Computed values

crystal & symmetry & case & observed & theory & remark & computed minimum vertical band gap [eV] \\
\hline
SnKP & P6$_3$mc & lattice parameters set to KSnAs values & - & DFT (r2SCAN) & - & 0.782 \\
PbFCl-type ZrOS & - & under biaxial strain of -2.4% in the (110) plane & - & DFT (r2SCAN) & - & 1.110 \\
AlIn$_3$Sb$_2$As$_2$ & C2 & - & - & hybrid DFT (HSE06) & - & 0.586 \\
tetragonal BaTiO3 & P4mm & - & smallest direct gap = 3.13 eV (tetragonal, single crystal, 298 K, from k^2 extrapolation, optical absorption edge) & DFT (PBE) & - & 2.385 \\
TiHfO$_4$ & P4/nbm & - & - & WC & - & 3.001 \\
Al$_2$InYO$_6$ & Cm & - & - & DFT (r2SCAN) & - & 3.891 \\
PbSO$_3$ & P2$_1$/m & uniaxially strained by +2% along [001] & - & HSE06@PBE & doubtful: the step to a band edge, which was taken from another method's bands, may not hold here & 4.394 \\
Mo$_3$WS$_4$Te$_4$ & Pm & under biaxial strain of -1.5% in the (001) plane & - & DFT (PBE) & - & 0.942 \\
Ta3VO10 & Amm2 & - & - & DFT (PBEsol) & - & 2.031 \\
Mg4SSe2Te & Pmm2 & - & - & PBE0@PBE & - & 3.512 \\
BeZnSe2 & P3m1 & +4.5% shear strain between [0001] and [11-20] & - & GW (G₀W₀@PBE) & - & 3.273 \\
ZnI2 & P42/nmc & - & ZnI2 (I41/acd): band gap = 4.75 eV & r2SCAN+D3(BJ) & - & 2.908 \\
RbZn2BO3H2 & R32 & - & - & DFT (PBE) & - & 4.285 \\
ZrHfO$_4$ & P2$_1$/c & lattice parameters set to HfVO$_4$ values & - & DFT (r2SCAN) & - & 4.749 \\
BiSbI & Cm & - & - & HSE06@PBE & - & 0.771 \\
PdSeS & Pca2$_1$ & - & PdSeS (alloy, Pbca): band gap = 0.65 eV & HSEsol & - & 1.365 \\